{"compound": "VMoP2I2", "space_group": "P-6m2", "system": "P = 1 GPa", "method": "LDA", "computed electronic band gap [eV]": 0.00}
{"compound": "In6Se7", "space_group": "P2_1/m", "system": "(100)-plane biaxial strain: -1.5%", "measured": "unstrained In6Se7 (monoclinic, In6Te7 type, P21/m): band gap 0.34 eV (indirect)", "method": "PBEsol", "computed electronic band gap [eV]": 0.00}
{"compound": "ordered Al0.5Ga1.5O3", "space_group": "Pm", "measured": "Al0.5Ga1.5O3 (alloy, monoclinic beta, C2/m): band gap 5.15 eV (film, XPS energy loss onset)", "method": "HSE06@PBE", "computed electronic band gap [eV]": 3.93}
{"compound": "TiSrO3", "space_group": "P4/mbm", "system": "(110)-plane biaxial strain: +1.6%", "measured": "unstrained TiSrO3 (perovskite, Pm-3m): band gap 3.1 eV (indirect)", "method": "B3LYP", "computed electronic band gap [eV]": 3.54}
{"compound": "GaAlN2", "space_group": "P3m1", "system": "-1% uniaxial strain along [0001]", "method": "HSE06@PBE", "computed electronic band gap [eV]": 4.20}
{"compound": "2H-MoTe2", "space_group": "P6_3/mmc", "system": "(0001)-plane biaxial strain: +2%", "measured": "unstrained MoTe2 (2H, P63/mmc): band gap 1.0 eV", "method": "GW (G0W0 from LDA)", "computed electronic band gap [eV]": 0.90}
{"compound": "ordered Cd0.25Mg0.75Se0.25Te0.75", "space_group": "Pmm2", "method": "PBEsol", "computed electronic band gap [eV]": 1.61}
{"compound": "MnSnNP", "space_group": "P3m1", "system": "-1% uniaxial strain along [1-100]", "method": "PBE", "computed electronic band gap [eV]": 0.00}
{"compound": "ordered Mg0.125Cd0.5Zn0.375O", "space_group": "Pm", "system": "-1.2% [001] uniaxial strain", "method": "HSE06@PBE", "computed electronic band gap [eV]": 1.81}
{"compound": "Cd2RbKO3", "space_group": "R-3m", "system": "P = 1 GPa", "method": "LDA", "computed electronic band gap [eV]": 0.00}
{"compound": "ordered W0.5Mo0.5N", "space_group": "P3m1", "method": "HSEsol", "computed electronic band gap [eV]": 0.00}
{"compound": "NbZrBaKO6", "space_group": "F-43m", "system": "(001)-plane biaxial strain: +1.6%", "method": "LDA", "computed electronic band gap [eV]": 2.24}